Computed values

Within HSE06+D3(BJ), YTa7Se4 [C2/m] (close pair) (remark: doubtful: it includes the strain energy of another functional's geometry) is found to have an energy of the pair relative to the two isolated defects of -0.208 eV. Experimentally, undoped Sb2SeTe2 (R-3m) has a band gap of 0.34 eV (296 K, optical transmission). Ti incorporated on the Sb sublattice (TiSb) in tetradymite-type Sb<sub>2</sub>SeTe<sub>2</sub> [R-3m] (1-in-14 replacement) was studied in vdW-DF-C09 (remark: doubtful: the moment doesn't fit the electron count, so bands are partly filled on this k-mesh), where its calculated largest spacing between adjacent energy levels near the Fermi level equals 0.336 eV and its calculated E<sub>LUMO</sub> − E<sub>HOMO</sub> equals 0.000 eV. Within DFT-PBEsol, the (10-10) surface plane of CaPd<sub>2</sub>NiGa<sub>4</sub> [R-3m] (4.8 Å thick layer) is found to have an avg. NN distance r<sub>NN</sub> of 2.518 Å, a film thickness t from the outermost nuclear positions of 4.186 Å and a shortest nearest-neighbor distance of 2.354 Å. O incorporated on the N sublattice (ON) in Y<sub>2</sub>SnN [P6<sub>3</sub>/mmc] (1-in-8 replacement) was studied in r2SCAN+D3(BJ)-ATM, where its substitution energy E<sub>sub</sub> equals -2.17 eV. Within DFT (LDA), Zn incorporated on the Cu sublattice (ZnCu) in Pt<sub>3</sub>CuAl<sub>2</sub> [P4/mmm] (1-in-4 replacement) is found to have a DOS within ~0.4 eV of E<sub>F</sub> of 0.311 states/eV per atom. MnCoPtGa [F-43m] was studied in DFT (LDA), where its net magnetic moment μ equals 1.23 μB/atom. A neutral Mn vacancy in a sheet of MnTeMoO6 (36-atom cell) was studied in DFT-PBEsol, where its electron affinity χ equals 5.82 eV. W incorporated on the Nb sublattice (WNb) in NbSi<sub>2</sub> [P3<sub>1</sub>12] (1-in-9 replacement) was studied in DFT-r2SCAN, where its DOS within ~0.4 eV of E<sub>F</sub> equals 0.298 states/eV per atom. Ca<sub>4</sub>Zn<sub>4</sub>AsP<sub>3</sub>H<sub>4</sub> [Cm] was studied in DFT-r2SCAN, where its calculated bandgap energy equals 1.23 eV. MoCo<sub>3</sub>Ni<sub>4</sub> [I4/mmm] was studied in EAM (force field), where its minimum optical phonon frequency ω<sub>min</sub> at the Γ point (imaginary modes negative) equals 136.6 cm⁻¹. Within DFT-PBEsol, the (110) surface plane of TiSnS<sub>4</sub> [Imma] (7.5 Å thick layer) is found to have an E<sub>vac</sub> − E<sub>VBM</sub> of 6.10 eV. Ba<sub>3</sub>As<sub>2</sub>O<sub>2</sub>Se<sub>6</sub> [P-3m1] was studied in DFT-r2SCAN, where its elastic stiffness c44 equals 12.54 GPa, its isotropic Poisson ratio (VRH) equals 0.345, its isotropic aggregate V<sub>P</sub> equals 2.988 km s⁻¹, its v<sub>t</sub> (polycrystal) equals 1.452 km s⁻¹ and its Debye temperature Θ<sub>D</sub> from the average sound velocity equals 157.6 K. CoNiCu3 [R3m] was studied in EAM (force field), where its elastic stiffness c44 equals 53.40 GPa, its isotropic Poisson ratio (VRH) equals 0.297, its isotropic aggregate V<sub>P</sub> equals 4.956 km s⁻¹, its v<sub>t</sub> (polycrystal) equals 2.664 km s⁻¹ and its Debye temperature Θ<sub>D</sub> from the average sound velocity equals 392.5 K. Within TASK, Au substituting for Ti in TiPd2 [I4/mmm] (20% Au) is found to have a DOS within ~0.4 eV of E<sub>F</sub> of 0.565 states/eV per atom. Within DFT-PBEsol, a neutral F interstitial defect (F<sub>i</sub>) in YScIn<sub>2</sub>N<sub>4</sub> [I4/mmm] (32-atom supercell, elemental reference states) is found to have an E<sub>f</sub> of -0.62 eV. SrNi<sub>2</sub>Si<sub>2</sub>N [I4/mmm] was studied in DFT (LDA), where its DOS within ~0.4 eV of E<sub>F</sub> equals 0.352 states/eV per atom. Ce<sub>2</sub>CoIr<sub>3</sub>B<sub>4</sub>C<sub>2</sub> [C222] was studied in DFT-PBEsol, where its cell volume per atom equals 12.1 Å^3/atom. Within DFT-PBEsol, a neutral Au monovacancy (VAu) (next to 1 Au and 6 Sn) in Au<sub>6</sub>CuInSn<sub>8</sub> [P-3m1] (48-atom supercell, elemental reference states) (remark: doubtful) is found to have an E<sub>f</sub> of 0.89 eV. W incorporated on the Ti sublattice (WTi) (site 1 of 2) in h-BaTiO<sub>3</sub> (1-in-6 replacement) was studied in DFT-PBEsol, where its substitution energy E<sub>sub</sub> equals 3.32 eV. Within DFT-HSE06, CuAgSb2S4 [Pmn21] is found to have a cell volume per atom of 22.5 Å^3/atom. A neutral O monovacancy (VO) (site 1 of 5) in Ba<sub>4</sub>Hf<sub>3</sub>TiO<sub>12</sub> [Amm2] (40-atom host supercell) was studied in DFT-PBEsol (remark: doubtful), where its net spin magnetization integrated over the cell equals 0.500 μB and its largest local spin magnetic moment μ<sub>spin</sub> equals 0.093 μB. Within DFT-PBEsol, a neutral Sn monovacancy (VSn) (site 2 of 4) in Sn<sub>4</sub>Ge<sub>11</sub>Si [P3m1] (48-atom host supercell) is found to have a DOS within ~0.4 eV of E<sub>F</sub> of 0.165 states/eV per atom. The (11-20) surface plane of BaInTeO<sub>6</sub> [P312] (5.5 Å thick layer) was studied in DFT-r2SCAN, where its E<sub>vac</sub> − E<sub>F</sub> equals 7.31 eV. Ti incorporated on the Mo sublattice (TiMo) (site 1 of 4) in Mo<sub>2</sub>Ru<sub>3</sub>Co<sub>2</sub> [P3m1] (doped with 25% titanium) was studied in AM05 (remark: doubtful), where its DOS within ~0.4 eV of E<sub>F</sub> equals 1.064 states/eV per atom, its spin polarisation in the vicinity of the Fermi level equals -6.97 %, its net spin magnetization integrated over the cell equals 2.867 μB and its largest local spin magnetic moment μ<sub>spin</sub> equals 1.503 μB.